crystal	symmetry	case	method	remark	result	experimental value
monoclinic Ga3InN2Sb2	Cm	-	MACE-MPA-0 (machine-learned potential)	-	average volume per atom 20.3 Å3/atom	-
tetragonal CuAgSb	P4/nmm	-	HSE06	-	theoretical band gap E_g 0.00 eV	-
orthorhombic GaAgSc	Immm	(100) facet, film 4.5 angstroms in thickness	PBEsol	-	surface energy γ 1.36 J m⁻²	-
orthorhombic Au2Sc3Mg	Pmc21	Sn at the Mg position, 1 out of 4	PBEsol	-	density of states within about 0.4 eV of the Fermi energy 0.710 states/eV per atom	-
tetragonal Ga3PdPt4Sr2	P-4m2	neutral Pt vacancy (site 1 of 3), 30-atom simulation cell	HSEsol	-	density of states within about 0.4 eV of the Fermi energy 0.369 states/eV per atom	-
monoclinic Pd3Ca2Sb2	C2/m	(100) facet, film 14.9 angstroms in thickness	HSE06	-	vacuum work function 3.60 eV	-
rhombohedral VHf2S6	R-3	two-dimensional structure, 2 ML	WC	-	vacuum work function 5.91 eV	-
tetragonal AgPd4Ca5	P4/mmm	(101) facet, film 13.7 angstroms in thickness	r2SCAN	-	surface energy γ 1.18 J m⁻²	-
cubic Mn2Ti	Fd-3m	Mg at the Mn position, 1 out of 16	r2SCAN	doubtful	lattice parameter a 6.965 Å; avg. dopant–NN distance (6 neighbors) 2.591 Å; volumetric strain based on volume per atom 7.482 %	-
hexagonal CaSrNI	P63mc	neutral I vacancy, relative to the pure elements, supercell of 32 atoms	PET-OMat-S+D3(BJ) (machine-learned potential)	-	energy of formation 3.71 eV	-
Ni2PtCo2	-	slab model of the (001) surface, ~8 Å slab cut parallel to {110} of the tetragonal parent structure, with Mn occupying the outermost Co sites	HSE06	-	net spin moment 1.79 μB/atom	-
cubic AlRuCaBaO6	F-43m	-	MACE-MPA-0 (machine-learned potential)	not the ground state	highest phonon frequency at q = 0 for the cell used in the calculation 727.5 cm-1	-
antiperovskite Mn4N	-	-	PBEsol	doubtful	average volume per atom 10.0 Å3/atom	volume 11.57 Å³/atom (diffraction)
monoclinic GaPd2Ca2	C2/c	(010) facet, film 8.5 angstroms in thickness	r2SCAN	-	surface energy γ 1.09 J m⁻²	-
monoclinic V2NiO6	C2/c	-	PBEsol+DMFT	-	long-time d-shell moment in the paramagnet (maximum over sites) 1.843 μ_B; highest instantaneous on-site magnetic moment of the d electrons 1.892 μ_B	-
orthorhombic RhCo7W	Imm2	-	r2SCAN	-	density of states within about 0.4 eV of the Fermi energy 0.977 states/eV per atom; spin polarization P close to the Fermi level -51.23 %; highest spin magnetic moment among all atomic sites 1.776 μ_B	-
tetragonal IrFeCaP2	I-4m2	-	PBEsol+DMFT	-	long-time d-shell moment in the paramagnet (maximum over sites) 0.264 μ_B; highest instantaneous on-site magnetic moment of the d electrons 1.670 μ_B; quasiparticle mass renormalisation 1.209	-
monoclinic Sn2Ge3S2Se3	Cm	(010) facet, film 5.9 angstroms in thickness	PBEsol	-	ionisation energy 4.63 eV	-
Pb6STe4Se	Cm	-	GFN1-xTB (tight binding)	-	average volume per atom 28.1 Å3/atom	-
delta′-NbN	P63/mmc	-	LDA	-	density of states within about 0.4 eV of the Fermi energy 0.217 states/eV per atom	-
monoclinic ZrZnAgCuSe4	C2	-	MN15	-	optical absorption threshold at 10 per micron 4.196 eV; reflectance (589 nm) 20.75 %; RI at 589 nm 2.674; k at 589 nm 0.000; RI at 193 nm 2.246; k at 193 nm 1.933	-
monoclinic HgBa2O2Br2	C2/m	(010) facet, film 10.6 angstroms in thickness	HSE06	-	theoretical direct band gap 4.386 eV	-
monoclinic Cd3O2Cl2	P21/c	(001) facet, film 11.9 angstroms in thickness	PBEsol	-	ionisation energy 6.41 eV	-
orthorhombic Cd3Se2Te	Fdd2	As at the Se position (site 2 of 3), 1 out of 8	PET-OMat-S (machine-learned potential)	-	substitution energy E_sub 1.65 eV	-